DFT results

AsCuPtS2 (Cmc21)
functional: DFT (r2SCAN)
density: 7.546 g/cm³
mean distance to the nearest neighbour: 2.290 Å
lattice constant a: 3.767 Å
lattice constant b: 15.83 Å
lattice constant c: 5.872 Å
mean distance from As to its 4 nearest neighbours: 2.412 Å
experiment: a = 3.756, b = 15.876, c = 5.852 Å (diffraction, on the paper's own axes); AsCuPtS2 (daomanite, Ama2): density 7.57 g/cm³

Ta2WNb3 (Amm2)
functional: DFT (r2SCAN)
density: 12.96 g/cm³
mean distance to the nearest neighbour: 2.803 Å
lattice constant a: 3.260 Å
lattice constant b: 4.672 Å
lattice constant c: 13.87 Å
mean distance from the Nb site to its 8 nearest neighbours: 2.844 Å